Computed values

Q: What does MACE-MPA-0 (machine-learned potential) give for Fe₂CuAl (Pmmm)?
A: The bulk modulus is 143 GPa.

Q: What does GW (G0W0@PBE) give for BN (F-43m)?
A: The calculated smallest direct gap is 10.98 eV.
Measurements on BN (hexagonal (h-BN), P63/mmc) find a smallest direct gap of 6.4 eV (film, 300 K, photocurrent spectroscopy).

Task: estimate the PBE+D3(BJ) result for 1T-TaS2 (P-3m1).
Answer: volume 18.5 Å³/atom
In experiments on TaS2 (Fmm2), the volume is 35.06 Å³/atom (diffraction).

Q: What does PET-OMAD-S (machine-learned potential) give for Ir₃Pt (Cmmm) (+2.4% uniaxial strain along [100], other dimensions held)?
A: The energy relative to the unstrained cell is 12.87 meV/atom and the uniaxial stress, positive in tension is 11.60 GPa.

Q: What does DFT-PBEsol give for zincblende molybdenum mononitride?
A: The volume is 12.2 Å³/atom.
In the lab, MoN (P63mc) shows a volume of 10.01 Å³/atom (diffraction).

Q: What does DFT-PBE give for ZrSi₂O₆ (C222) (at 2 GPa)?
A: The calculated band gap is 5.13 eV.

Q: What does DFT-PBE give for K₃Cl₂Br (P-6m2)?
A: The lowest optical phonon at the zone centre (negative if imaginary) is 52.01 cm⁻¹.

Q: What does DFT-r2SCAN give for a 2D form of vanadium(IV) telluride (VTe₂) (remark: doubtful)?
A: The density of states within about 0.2 eV of the Fermi level is 0.600 states/eV per atom and the largest spin moment on one atom is 1.633 μB.

Q: What does PBEsol+D3(BJ) give for Ba₂ZnS₃ (P-6) (remark: doubtful: it includes the strain energy of another functional's geometry)?
A: The energy of formation is -1.39 eV/atom.

Q: What does DFT-PBEsol give for LiIn3 (Pm-3m)?
A: The density of states within about 0.2 eV of the Fermi level is 0.422 states/eV per atom.

Q: What does DFT-PBEsol give for Co3Pd2Ge2Si3 (Cmmm)?
A: The longest distance from Ge to its first shell of neighbours is 2.624 Å.

Task: estimate the HSE06@PBE result for ordered SnS₁.₅Se₀.₅ (P3m1) (at 1.5 GPa).
Answer: calculated smallest direct gap 1.660 eV